[DFT (PBEsol)] ordered Ge0.25Si0.75O2 (P321), P321 order with 12% unlike pairs: calculated density = 2.400 g/cm3, average nearest-neighbor distance = 1.640 Å, a-axis lattice constant = 5.099 Å, cell parameter along the c axis = 17.51 Å
[PBE+D3(BJ)] MoO3 (Ama2): calculated density = 3.847 g/cm3, average nearest-neighbor distance = 1.754 Å, a-axis lattice constant = 6.677 Å, unit-cell edge length b = 9.336 Å, cell parameter along the c axis = 3.987 Å, average nearest-neighbor distance at the 4-coordinate Mo site = 1.800 Å; vs experiment: MoO3 (orthorhombic, Pnma): density 4.69 g/cm³
[PBE+D3(BJ)] Ti3TaTe8 (P-3m1): calculated density = 7.445 g/cm3, average nearest-neighbor distance = 2.754 Å, a-axis lattice constant = 3.677 Å, cell parameter along the c axis = 25.62 Å, average nearest-neighbor distance at the 3-coordinate Te site = 2.754 Å
[DFT (PBEsol)] BiCuS3 (R-3c), at 6 GPa: calculated density = 6.835 g/cm3, average nearest-neighbor distance = 2.270 Å, first-shell ⟨d⟩ at the S site = 2.143 Å
[DFT (PBE)] Cd2SSe (R-3m): calculated density = 6.275 g/cm3, average nearest-neighbor distance = 2.794 Å, a-axis lattice constant = 3.973 Å, cell parameter along the c axis = 19.51 Å, average nearest-neighbor distance at the 6-coordinate Cd site = 2.812 Å
[DFT (PBE)] MgSnTa2O8 (Amm2): calculated density = 6.194 g/cm3, average nearest-neighbor distance = 1.933 Å, a-axis lattice constant = 6.361 Å, unit-cell edge length b = 5.684 Å, cell parameter along the c axis = 9.385 Å, average nearest-neighbor distance at the 6-coordinate Ta site = 2.028 Å
[DFT (PBE)] AuIn4Sb5 (Cm): calculated density = 5.980 g/cm3, average nearest-neighbor distance = 2.801 Å, a-axis lattice constant = 15.47 Å, unit-cell edge length b = 4.682 Å, cell parameter along the c axis = 11.36 Å, β (conventional cell) = 121.4 degrees
[DFT (PBEsol)] VTaS5 (Pm): calculated density = 4.654 g/cm3, average nearest-neighbor distance = 2.282 Å, a-axis lattice constant = 4.600 Å, unit-cell edge length b = 4.143 Å, cell parameter along the c axis = 7.345 Å, β (conventional cell) = 91.54 degrees
[DFT (PBE)] AlY2LaO6 (Cm): calculated density = 5.173 g/cm3, average nearest-neighbor distance = 2.071 Å, a-axis lattice constant = 13.49 Å, unit-cell edge length b = 3.442 Å, cell parameter along the c axis = 6.646 Å, β (conventional cell) = 113.8 degrees
[DFT (PBEsol)] SbS2 (C2/c): calculated density = 4.436 g/cm3, average nearest-neighbor distance = 2.519 Å, a-axis lattice constant = 15.01 Å, unit-cell edge length b = 5.762 Å, cell parameter along the c axis = 6.639 Å, β (conventional cell) = 104.3 degrees
[r2SCAN meta-GGA] ordered PbSe0.5Te0.5 (P2/m), P2/m order: calculated density = 8.020 g/cm3, average nearest-neighbor distance = 3.146 Å, a-axis lattice constant = 7.778 Å, unit-cell edge length b = 4.497 Å, cell parameter along the c axis = 11.03 Å, β (conventional cell) = 90.14 degrees
[DFT (PBEsol)] SnIn2SiO7 (Cm): calculated density = 5.532 g/cm3, average nearest-neighbor distance = 1.835 Å, a-axis lattice constant = 6.563 Å, unit-cell edge length b = 8.875 Å, cell parameter along the c axis = 5.124 Å, β (conventional cell) = 100.8 degrees
[DFT (PBEsol)] C40 TiSi2 (P6222): calculated density = 4.167 g/cm3, average nearest-neighbor distance = 2.559 Å, a-axis lattice constant = 4.684 Å, cell parameter along the c axis = 6.546 Å, average nearest-neighbor distance at the 10-coordinate Ti site = 2.653 Å; vs experiment: TiSi2 (P6422): a = 4.69, c = 6.49 Å (film, Bragg-Brentano X-ray diffraction); TiSi2 (orthorhombic, Fddd): density 3.9 g/cm³
[DFT (PBE)] ordered Mg0.8Hg0.2Te (Imm2): calculated density = 4.450 g/cm3, average nearest-neighbor distance = 2.822 Å, a-axis lattice constant = 4.637 Å, cell parameter along the c axis = 6.520 Å, average nearest-neighbor distance at the 4-coordinate Mg site = 2.819 Å
[DFT (PBEsol)] Cu3Ag2Se4 (P-43m), -0.8% biaxial strain in the (001) plane: calculated density = 6.361 g/cm3, average nearest-neighbor distance = 2.480 Å, shortest Se nearest-neighbour distance = 2.472 Å, maximum first-shell bond length around selenium = 2.494 Å, out-of-plane strain normal to (001) = 1.292 %
[DFT (PBE)] Ca2OsNaO6 (Fm-3m): calculated density = 4.971 g/cm3, average nearest-neighbor distance = 2.103 Å, a-axis lattice constant = 8.043 Å, average nearest-neighbor distance at the 6-coordinate Na site = 2.136 Å
[DFT (PBE)] HfSiO4 (Pmc21): calculated density = 4.351 g/cm3, average nearest-neighbor distance = 1.754 Å, a-axis lattice constant = 5.952 Å, unit-cell edge length b = 8.282 Å, cell parameter along the c axis = 4.190 Å, average nearest-neighbor distance at the 4-coordinate Hf site = 2.020 Å; vs experiment: HfSiO4 (hafnon, I41/amd): density 6.97 g/cm³ (calculated from X-ray cell, synthetic)
[DFT (PBEsol)] ideal β-cristobalite GeO2, +2% biaxial strain in the (110) plane: calculated density = 2.648 g/cm3, average nearest-neighbor distance = 1.745 Å, shortest Ge nearest-neighbour distance = 1.741 Å, maximum first-shell bond length around germanium = 1.754 Å, out-of-plane strain normal to (110) = -2.049 %; vs experiment: unstrained GeO2 (tetragonal, P42/mnm): density 6.239 g/cm³ (298 K)
[r2SCAN meta-GGA] NbN (P63mc): calculated density = 6.808 g/cm3, average nearest-neighbor distance = 1.965 Å, a-axis lattice constant = 3.172 Å, cell parameter along the c axis = 5.985 Å, min. NN distance for Nb = 1.965 Å; vs experiment: NbN (hexagonal): density 8.43 g/cm³
[DFT (PBEsol)] TiZrRuN3 (P3m1): calculated density = 7.712 g/cm3, average nearest-neighbor distance = 2.143 Å, a-axis lattice constant = 3.183 Å, cell parameter along the c axis = 6.926 Å, average nearest-neighbor distance at the 6-coordinate Ru site = 2.107 Å
[DFT (PBEsol)] NbTa2PO10 (Pmm2): calculated density = 6.726 g/cm3, average nearest-neighbor distance = 1.802 Å, a-axis lattice constant = 3.647 Å, unit-cell edge length b = 7.245 Å, cell parameter along the c axis = 6.033 Å, average nearest-neighbor distance at the 5-coordinate P site = 1.719 Å
[DFT (PBEsol)] Sn2VSrSi2 (Amm2): calculated density = 5.371 g/cm3, average nearest-neighbor distance = 2.727 Å, a-axis lattice constant = 6.555 Å, unit-cell edge length b = 3.962 Å, cell parameter along the c axis = 10.29 Å, average nearest-neighbor distance at the 7-coordinate V site = 2.998 Å
[DFT (PBEsol)] Sr4GeBr4 (P-43m): calculated density = 3.445 g/cm3, average nearest-neighbor distance = 3.056 Å, a-axis lattice constant = 7.100 Å, average nearest-neighbor distance at the 5-coordinate Sr site = 3.086 Å
[DFT (PBE)] WS3 (P4/nmm): calculated density = 3.518 g/cm3, average nearest-neighbor distance = 2.227 Å, a-axis lattice constant = 6.368 Å, cell parameter along the c axis = 6.518 Å, first-shell ⟨d⟩ at the S site = 2.287 Å